Simulation summary

We ran vdW-DF-cx on a sheet of CdCl2-type CoCl2 in R-3m (2 layers) and found that its work function φ is 6.13 eV. We ran PBE on AgInNI in C2 and found that its volume is 25.1 A^3/atom. When PbCsICl2 in P4/mmm, tetragonal is calculated with PBE+D3(BJ) (remark: doubtful: the cell and its end members may not have kept one structure), the ΔE_mix vs. Pm-3m CsPbCl3 and Pm-3m CsPbI3 is 15.03 meV per atom. When an O dopant on a C site (site 3 of 3) in Hf8C5 in R-3m, rhombohedral (substitution level 1/10) is calculated with PBEsol, the ΔE_sub is -3.78 eV. As measured, TaC (Fm-3m) has a work function of 4.38 eV. When WC-type TaC(11-20) surface (t_film = 7.6 Å) is calculated with PBE, the work function φ is 4.04 eV. When the (0001) surface of FeRu3 in P63/mmc (6.2 Å film) is calculated with LDA (remark: doubtful), the calculated Eg is 0.00 eV. In the lab, BiCdO2Cl (P21/m) shows a volume of 18.65 Å³/atom (293 K, diffraction). We ran MACE-MPA-0+D3(BJ) (machine-learned potential) on BiCdO2Cl in P2_1/m, monoclinic and found that its volume is 19.1 A^3/atom. We ran PET-MAD-S 1.6 (machine-learned potential) on Au3Pt3Mo2 in P4mm, tetragonal and found that its bulk modulus B0 is 194 GPa. When a neutral Al-on-Y antisite in YRu3AlSi in P-6m2 (36-atom cell, from the pure elements) is calculated with PBE (remark: doubtful: it includes the strain energy of another functional's geometry), the defect formation energy is 2.86 eV. When NiPtGeSi(100) surface in Pmn2_1, orthorhombic (t_film = 5.2 Å) is calculated with PBEsol, the mean density of states in a window of roughly ±0.2 eV centred on EF is 0.454 states/eV per atom. When TaNbN2 in Imm2 is calculated with PBEsol, the mean density of states in a window of roughly ±0.2 eV centred on EF is 0.072 states/eV per atom, the Voigt–Reuss–Hill shear modulus is 244.2 GPa and the isotropic Young's modulus in the Voigt–Reuss–Hill (VRH) scheme is 594.9 GPa. When a sheet of 1T-SnSe2 (2L) is calculated with PBE+D3(BJ), the harmonic mean of the directional hole effective masses is 0.316 mₑ. When a neutral Al-on-Zr antisite defect (site 2 of 3) in Al2Zr5C3 in R-3m, rhombohedral (30 atoms per supercell) is calculated with PBEsol, the mean density of states in a window of roughly ±0.4 eV centred on EF is 0.368 states/eV per atom. We ran PBE on CuNiRu in I4mm, tetragonal and found that its mean density of states in a window of roughly ±0.2 eV centred on EF is 1.276 states/eV per atom and its Fermi-surface average of vF is 2.718 10⁵ m/s. When a neutral Al monovacancy (site 2 of 3) in Al3BP4 in Cm, monoclinic (32-atom host supercell, chemical potentials taken from the elemental phases) is calculated with PET-OMat-S (machine-learned potential) (remark: doubtful: the cell, or its vacuum, may be too small for this result), the defect formation energy is 2.96 eV. When Te substituting for Cl (12-fold site) in orthorhombic BaCl2 in Pnma (6.25% Te) is calculated with WC, the calculated width of the largest electronic gap close to EF is 3.243 eV and the calculated gap between the highest occupied and lowest unoccupied levels is 0.291 eV. We ran r2SCAN on Bi substituting for Ge in Ge3N4 in I-43d (1 in 12) and found that its total spin magnetic moment of the cell is 0.926 μ_B and its maximum site-projected spin moment is 0.144 μ_B. We ran r2SCAN on the (001) surface of Au in Fm-3m (6.2 Å film) and found that its mean density of states in a window of roughly ±0.2 eV centred on EF is 0.283 states/eV per atom. We ran PBEsol on Ga2NP in R3m, rhombohedral and found that its length of lattice vector a is 3.509 Å and its c is 17.49 Å. When a Ge dopant on a Ga site (site 2 of 3) in ordered Ga0.375Al0.625As in P3m1, trigonal (substitution level 1/9) is calculated with MS2 (remark: doubtful), the total spin magnetic moment of the cell is 0.242 μ_B and the maximum site-projected spin moment is 0.027 μ_B. When Zn4Cd2Se3Te3 in P3m1, trigonal is calculated with vdW-DF-cx (remark: doubtful: it includes the strain energy of another functional's geometry), the formation energy is -0.40 eV/atom. When a neutral Si-on-Ge antisite defect (site 1 of 6) in Ge3Si4 in P1, triclinic (28 atoms per supercell) is calculated with vdW-DF-C09, the calculated width of the largest electronic gap close to EF is 0.519 eV and the calculated gap between the highest occupied and lowest unoccupied levels is 0.519 eV. When BiCa8Sb3O2 in Amm2, orthorhombic is calculated with r2SCAN, the density ρ is 4.239 g cm⁻³, the mean nearest-neighbor separation is 2.697 Å, the length of lattice vector a is 6.657 Å, the unit-cell parameter b is 6.657 Å, the c is 16.39 Å and the average distance from Sb to its 9 nearest neighbors is 3.299 Å. When CuCaP in P6_3/mmc, hexagonal is calculated with optB88-vdW (remark: doubtful), the mean density of states in a window of roughly ±0.4 eV centred on EF is 0.110 states/eV per atom. When SrBaPI(11-20) surface in R3m, rhombohedral (t_film = 6.9 Å) is calculated with HSE06@PBE, the CBM depth below vacuum is 2.05 eV. When a sheet of rucklidgeite (Bi2PbTe4) in R-3m, rhombohedral (2L) is calculated with r2SCAN+rVV10, the ionization potential (IP) is 5.19 eV. In experiments on SiO2 (P42/mnm), the optical gap is 8.75 eV (single crystal, 290 K, optical absorption threshold). When stishovite (SiO2) is calculated with HSE06@PBE, the calculated width of the largest electronic gap close to EF is 7.522 eV and the calculated gap between the highest occupied and lowest unoccupied levels is 7.522 eV. We ran LDA on ordered InAs0.8Sb0.2(100) surface in I-4m2, tetragonal (t_film = 6.6 Å) (remark: doubtful: it includes the strain energy of another functional's geometry) and found that its surface formation energy is 0.66 J m⁻². We ran LDA on a sheet of VGe2As in R3m, rhombohedral (1L) and found that its mean density of states in a window of roughly ±0.2 eV centred on EF is 0.424 states/eV per atom. When ordered MgSi0.5Ge0.5O3 in R3, rhombohedral is calculated with revPBE+D3, the formation energy is -2.42 eV/atom. When InGa3Al2P2As4 in P1 is calculated with PBEsol, the volume is 22.7 A^3/atom. We ran PBEsol on epsilon-Ti2N(001) surface (t_film = 7.6 Å) and found that its work function φ is 2.64 eV.